How well do first-principles methods describe C6H4CuN4O2 (P21/c)?

Volume: expt.: 10.88 Å³/atom (293 K, diffraction) | calculated: r2SCAN+rVV10 10.34 Å³/atom